{"formula": "LaAl2Sn2", "sg": "Fmmm", "xc": "HSE12s+SOC", "calculated bandgap energy [eV]": 0.00}
{"formula": "LaZnSi", "sg": "P-6m2, no. 187", "case": "(11-20) surface plane, thickness t = 10.4 Å", "xc": "DFT-PBEsol", "calculated bandgap energy [eV]": 0.00}
{"formula": "La4InGa3", "sg": "R-3m", "case": "(11-20) surface, 10.6 Å film", "xc": "hybrid DFT (HSE06)", "calculated bandgap energy [eV]": 0.00}
{"formula": "Cs2RuF2Br4", "sg": "I4/mmm, no. 139", "xc": "r2SCAN0", "calculated bandgap energy [eV]": 3.38}
{"formula": "Ti2Ni3Si4", "sg": "Cmce, no. 64", "case": "(110) surface plane, thickness t = 9.4 Å", "xc": "BEEF-vdW", "calculated bandgap energy [eV]": 0.00}
{"formula": "Au3Cu2", "case": "slab model of the (001) surface, approximately 13 Å in thickness, {111}-oriented in the parent tetragonal frame, palladium in place of the outermost gold", "xc": "vdW-DF3-opt2", "calculated bandgap energy [eV]": 0.00}
{"formula": "Ag7AuCuSn2", "sg": "Cm, no. 8", "xc": "r2SCAN+SOC", "calculated bandgap energy [eV]": 0.00}
{"formula": "ZrNH", "sg": "F-43m, no. 216", "xc": "hybrid DFT (HSE06)", "calculated bandgap energy [eV]": 2.71}
{"formula": "Sr2LuBiO6", "sg": "P2_1/c, no. 14", "case": "(010) surface plane, thickness t = 8.9 Å", "xc": "HSE12s+SOC", "calculated bandgap energy [eV]": 2.59}
{"formula": "YCu2Ga2", "sg": "P4/nmm, no. 129", "case": "(100) surface plane, thickness t = 6.1 Å", "xc": "DFT-PBEsol", "calculated bandgap energy [eV]": 0.00}
{"formula": "Y2Au2Bi", "sg": "P4/mbm, no. 127", "xc": "EV93", "calculated bandgap energy [eV]": 0.00}
{"formula": "AgMnO2", "sg": "C2/m, no. 12", "case": "(100) surface plane, thickness t = 10.7 Å", "xc": "r2SCAN+rVV10", "remark": "not the ground state", "calculated bandgap energy [eV]": 0.70, "lab value": "bulk AgMnO2 (C2/m): band gap 1.43 eV (powder, indirect optical transition)"}